Computed values

Within SCAN, an atomically thin sheet of Sn4SSe7 (Cm) (1 layer) (remark: doubtful) is found to have an EA of 5.2 eV.
Mn2CoSb (F-43m) was studied in DFT (PBEsol), where its lattice parameter along the a axis equals 5.899 Å, its theoretical density equals 9.401 g/cm^3, its mean nearest-neighbour (NN) spacing equals 2.554 Å and its minimum nearest-neighbour distance equals 2.554 Å. Measurements on it find a = 5.904 Å (polycrystal, powder XRD).
The (11-20) surface of YInSe2 (R3m) (6.1 Å film) was studied in DFT-LDA, where its calculated band gap Eg equals 1.4 eV.
AgHgSCl (Pmma) was studied in r2SCAN meta-GGA, where its effective mass of electrons equals 0.36 m0.
A neutral Te vacancy (site 7 of 7) in Mo4STe7 (P1) (24-atom cell) was studied in r2SCAN+rVV10, where its mean radial displacement of the defect's first coordination shell (positive outward) equals -0.090 Å and its maximum atomic displacement in the host lattice equals 0.115 Å.
Magnesium-site germanium in MgVO3 (Cmcm) (1 in 8) was studied in r2SCAN meta-GGA, where its lattice parameter along the a axis equals 5.269 Å, its lattice constant b equals 10.12 Å, its cell parameter along the c axis equals 5.213 Å, its mean distance between the dopant and its 5 nearest neighbours equals 2.200 Å and its ΔV/V (per-atom volumes) equals -0.017 %.
Within r2SCAN+SOC, neutral interstitial sulfur in Sc4PSe2S (P2/m) (32-atom cell, from the pure elements) (remark: doubtful: it includes the strain energy of another functional's geometry) is found to have a defect formation energy of 2.2 eV.
Within BLYP, gold-site arsenic (4-fold site) in Ni3Au3Te8 (R-3m) (1 in 6) is found to have a mean density of states in a window of roughly ±0.4 eV centred on EF of 0.633 states/eV per atom.